First-principles data

Crystal, Symmetry, Case, Theory, Remark, Volume [A^3/atom], lab value
zincblende BiIn, -, -, PET-OMat-S (machine-learned potential), -, 40.4, BiIn (P4/nmm): volume = 29.88 Å³/atom (diffraction)
Ba2SrTi3O9, Cmmm, +1.6% uniaxial strain along [100], r²SCAN, -, 12.6, -
K2NaGaP2, Ibam, -, PBE+D4, -, 25.3, volume = 25.56 Å³/atom (diffraction)
tetragonal ScP2S4I, P4/mmm, -, r²SCAN, -, 24.5, -
orthorhombic VSi (vanadium silicide), Amm2, -, r²SCAN, -, 12.9, -
rhombohedral intermetallic Au5Ga, R32, -, MACE-MPA-0 (machine-learned potential), -, 17.9, -
W, -, -, PBE, -, 16.1, volume = 15.85 Å³/atom (diffraction)
rhombohedral InLiPCl, R3m, -, CHGNet 0.3.0+D3(BJ) (machine-learned potential), -, 20.7, -
trigonal TiMoC (titanium molybdenum carbide), P3m1, under biaxial strain of -1.2% in the (10-10) plane, PET-OMat-S (machine-learned potential), -, 12.5, -
L10 MnPd, -, -, PBE, not the ground state, 15.2, volume = 14.84 Å³/atom (diffraction)
orthorhombic ordered InTe0.5Se0.25S0.25, Fmm2, under biaxial strain of +1% in the (010) plane, PBEsol, -, 28.5, -
Sr2CoSbO6, C2/m, -, PBE+U, -, 12.8, -
monoclinic ordered Hf0.25Zr0.5Ti0.25O2, Pm, under biaxial strain of +3% in the (001) plane, SevenNet-l3i5+D3(BJ) (machine-learned potential), -, 20.4, -
CuAu-ordered InGaSb2, P-4m2, -, PET-MAD-S 1.6 (machine-learned potential), -, 31.9, -
zincblende HgS, -, -, r2SCAN+rVV10, -, 25.8, volume = 25.05 Å³/atom (diffraction)
rhombohedral NiO (nickel oxide), R-3m, -, PBEsol, -, 8.7, NiO (Fm-3m): volume = 9.11 Å³/atom (diffraction)